First-principles data

1. tetragonal perovskite PTO, neutral Ti antisite on the Pb site (Ti_Pb), supercell size: 30 atoms: PBEsol (remark: doubtful: the moment doesn't fit the electron count, so bands are partly filled on this k-mesh) net spin magnetisation per cell 1.18 μB, largest on-site spin moment 0.744 μB
2. rutile-type manganese difluoride, Cr replacing Mn (Cr_Mn), substituted fraction x = 1/8: PBEsol lattice constant a 4.824 Å, unit-cell parameter c 3.302 Å, mean distance between the dopant and its 6 nearest neighbours 2.111 Å, relative variation of the volume per atom -0.423 %
3. 4H-niobium diselenide (space group P-6m2): PBE+D3(BJ) lattice constant a 3.420 Å, unit-cell parameter c 24.45 Å, density 6.730 g/cc, mean nearest-neighbour (NN) spacing 2.589 Å, mean interlayer d-spacing 6.112 Å; vs experiment: a = 3.44, c = 25.24 Å (4-layer polytype, refined powder X-ray diffraction), density 6.28 g/cm³ (layered hexagonal)
4. InAl2P3 (space group P3m1), Sn substituting for In, under -2.4% of biaxial strain in the (0001) plane ({111} on the underlying cubic axes), 1 in 4: revTPSS (remark: doubtful: it includes the strain energy of another functional's geometry) substitution energy E_sub 0.9 eV
5. AlAs2Ga (space group Cm), (010) surface plane, film thickness 9.9 Å: rSCAN electron affinity χ 3.9 eV
6. Ag2Al4PdZn (space group Amm2), (010) surface plane, film thickness 5.9 Å: PBE (remark: doubtful: it includes the strain energy of another functional's geometry) surface energy σ 0.8 J m-2
7. HfO8Si2Zr (space group I-4m2), neutral Zr antisite on the Si site (Zr_Si) (site 1 of 2), supercell size: 36 atoms, reference: pure elements: MACE-MPA-0 (machine-learned potential) defect formation energy 2.0 eV
8. SrCdF4 (space group R-3m), (11-20) surface, 5.9 Å film: LDA IP 6.8 eV
9. CdHgTe2, (11-20) film, about 7 Å thick ({110} on the underlying cubic axes): AM05 IP 5.1 eV
10. MoS4W (space group P-6m2), Nb replacing W (Nb_W), +1.6% (0001) epitaxial strain, dopant fraction 1/4: LDA (remark: doubtful: it includes the strain energy of another functional's geometry) substitution energy E_sub -1.1 eV
11. MoN (molybdenum mononitride) (space group P63/mmc), neutral N-site vacancy (V_N), 32-atom supercell, N-rich conditions: LDA (remark: doubtful: it includes the strain energy of another functional's geometry) defect formation energy 2.3 eV
12. Cu3Ni (space group Pmmm), (110) surface plane, film thickness 8.2 Å: PBE work function φ 4.8 eV
13. Sn4SiGe3O16 (space group Pmm2): LDA (remark: doubtful: it includes the strain energy of another functional's geometry) ΔE_f -2.0 eV atom⁻¹
14. GeSi7 (space group P-43m), Ga replacing Ge (Ga_Ge), substituted fraction x = 1/4: WC (remark: doubtful: it includes the strain energy of another functional's geometry) substitution energy E_sub 0.5 eV
15. MoSe4Ta (space group P-6m2), Cl replacing Se (Cl_Se) (next to 3 Ta), substituted fraction x = 1/16: vdW-DF-C09 D(E) averaged from about 0.4 eV below to about 0.4 eV above E_F 0.264 states/eV per atom
16. Ge2O8SiSn (space group Pm): PBE electron effective mass m* 0.25 m0
17. rock-salt silver(I) chloride: PBE0@PBE calculated energy band gap 3.1 eV; vs experiment: band gap 3.25 eV
18. AlIn4N6Sc (space group Pm): PET-OMat-S+D3(BJ) (machine-learned potential) G_VRH 101.2 GPa, aggregate Young's modulus Y (VRH) 255.2 GPa, frequency of the highest optical mode at Γ in the computed cell 620.9 1/cm, mixing energy relative to Sc5AlN6 and In5AlN6 in the P2/m structure 27.77 meV atom⁻¹, Hill-averaged Poisson ratio 0.261, longitudinal sound speed in the polycrystalline material 6.581 km/s
19. O6PbSnSrTi (space group F-43m): PBE cell volume per atom 13 Å^3/atom
20. HfZrSn2O8 (space group P-1): optB88-vdW electron effective mass m* 0.42 m0
21. GeHfO8SiZr (space group Pmmm): r²SCAN electron effective mass m* 0.37 m0
22. Ga3Zr (space group I4/mmm): PBEsol cell volume per atom 17 Å^3/atom; vs experiment: volume 17.21 Å³/atom (diffraction)
23. novgorodovaite (CaCH2O3Cl), neutral Cl-site vacancy (V_Cl), supercell size: 32 atoms: PBE (remark: doubtful) net spin magnetisation per cell 0.000 μB, largest on-site spin moment 0.000 μB
24. Ga2InN5Sc2 (space group Imm2): PBE (remark: doubtful: it includes the strain energy of another functional's geometry) ΔE_f -0.7 eV atom⁻¹